Computed values

Sr₂CaNbO₆ in #14, neutral niobium vacancy, 40-atom simulation cell
functional: WC
average DOS within approximately ±0.4 eV of the Fermi level: 0.245 states/eV per atom

Mg9LaRh3 in P-1
functional: r2SCAN
average DOS within approximately ±0.4 eV of the Fermi level: 0.615 states/eV per atom

TiIrGe in Pnma
functional: r2SCAN+SOC
average DOS within approximately ±0.4 eV of the Fermi level: 0.645 states/eV per atom

cubic Laves phase ThOs₂
functional: SCAN
average DOS within approximately ±0.4 eV of the Fermi level: 0.878 states/eV per atom

Pt₂Bi₃Te in #147, phosphorus on the tellurium site, site fraction 1/6
functional: PBEsol
remark: doubtful
average DOS within approximately ±0.4 eV of the Fermi level: 0.492 states/eV per atom

MgV₂O₄ in #141
functional: MS-B86bl
remark: not the ground state
average DOS within approximately ±0.4 eV of the Fermi level: 0.493 states/eV per atom
spin polarization P close to the Fermi level: 99.33 %
maximum atom-resolved spin moment: 1.859 μB
expt.: ordered moment 0.7 μB (for V, neutron diffraction)

MgPtAs in F-43m, neutral Mg vacancy, 48-atom cell
functional: r2SCAN
average DOS within approximately ±0.4 eV of the Fermi level: 0.401 states/eV per atom

Si₄CGe₃ in #115, neutral carbon vacancy, 64-atom simulation cell
functional: r2SCAN
average DOS within approximately ±0.4 eV of the Fermi level: 0.128 states/eV per atom

Rh₃Sn₄ in #166, cobalt on the rhodium site (next to 2 Rh and 6 Sn), site fraction 1/12
functional: r2SCAN
average DOS within approximately ±0.4 eV of the Fermi level: 0.484 states/eV per atom

Zr7P4 in P-1, Se substituting for P (site 4 of 4), 1 in 16
functional: SOGGA
average DOS within approximately ±0.4 eV of the Fermi level: 0.674 states/eV per atom

Ba3Os2RuRh3P6 in F222
functional: r2SCAN+SOC
average DOS within approximately ±0.4 eV of the Fermi level: 0.357 states/eV per atom
ΔE_mix vs. I4̄m2 BaRuRhP₂ and I4̄m2 BaOsRhP₂: -1.834 meV atom⁻¹

Mo₂V₂S₅Se₃ in #6, niobium on the vanadium site (next to 1 S and 5 Se), site fraction 1/4
functional: SG4
average DOS within approximately ±0.4 eV of the Fermi level: 0.537 states/eV per atom

MgMnIn₄Se₈ in #160, iodine on the selenium site (next to 4 In), site fraction 1/16
functional: optB88-vdW
remark: not the ground state
average DOS within approximately ±0.4 eV of the Fermi level: 0.152 states/eV per atom
spin polarization P close to the Fermi level: -0.38 %
total spin magnetic moment of the cell: 9.438 μB
maximum atom-resolved spin moment: 4.186 μB

LaNi₄Cu in #216, cobalt on the copper site, site fraction 1/4
functional: HSEsol
average DOS within approximately ±0.4 eV of the Fermi level: 0.401 states/eV per atom
spin polarization P close to the Fermi level: -57.15 %
total spin magnetic moment of the cell: 8.238 μB
maximum atom-resolved spin moment: 1.947 μB

Mg₃Y₃IrCuZn in #143
functional: HSE06
average DOS within approximately ±0.4 eV of the Fermi level: 0.669 states/eV per atom

MgTi₂Ni₃ in #123
functional: optB88-vdW
average DOS within approximately ±0.4 eV of the Fermi level: 0.981 states/eV per atom